Calculated properties

1. Hf<sub>2</sub>Ni<sub>9</sub>Sn intermetallic (P4/mmm): DFT-PBEsol theoretical band gap 0.00 eV
2. GdTaO4 (P21/c): DFT (r2SCAN) theoretical band gap 4.12 eV
3. In2WN4 (P21/c): DFT (r2SCAN) theoretical band gap 2.41 eV
4. CuSn<sub>2</sub>Bi<sub>3</sub> intermetallic (P3m1): r²SCAN+rVV10 theoretical band gap 0.00 eV
5. gadolinium bismuth oxide (GdBiO<sub>3</sub>) (P31m): hybrid DFT (HSE06) theoretical band gap 4.04 eV; vs expt.: GdBiO3 (fluorite-type cubic, Fm-3m): band gap 2.25 eV (powder, UV-Vis diffuse reflectance)
6. SnGeS<sub>3</sub> (P2<sub>1</sub>/m): hybrid DFT (HSE06) theoretical band gap 1.37 eV; vs expt.: SnGeS3 (P21/c): band gap 2.23 eV
7. calcium aluminum vanadium oxide (Ca<sub>2</sub>AlVO<sub>6</sub>) (I4<sub>1</sub>/a): DFT (r2SCAN) theoretical band gap 2.34 eV
8. Ti2TaC (P63/mmc): DFT (r2SCAN) theoretical band gap 0.00 eV
9. Au<sub>5</sub>SbS<sub>4</sub> (Pbcm): r²SCAN+rVV10 theoretical band gap 1.06 eV
10. Sc<sub>3</sub>Li<sub>2</sub>AsS<sub>4</sub> (R-3m): hybrid DFT (HSE06) theoretical band gap 0.70 eV
11. Zn3(PO4)2 (P21/c): hybrid DFT (HSE06) theoretical band gap 5.37 eV
12. niobium iron cobalt antimonide (Nb<sub>4</sub>Fe<sub>4</sub>CoSb<sub>4</sub>) (P-43m): r²SCAN+rVV10 theoretical band gap 0.00 eV
13. MnB<sub>2</sub>F<sub>8</sub> (Pnma): r²SCAN+U theoretical band gap 6.59 eV
14. Al<sub>2</sub>DyPBr<sub>6</sub> (P3): r²SCAN+rVV10 (remark: 4f levels left out) theoretical band gap 1.57 eV
15. BaSrTiF6 (P3m1): r²SCAN+U theoretical band gap 2.32 eV
16. Cu2Sn3SiN4 (R-3m): r²SCAN+rVV10 theoretical band gap 0.00 eV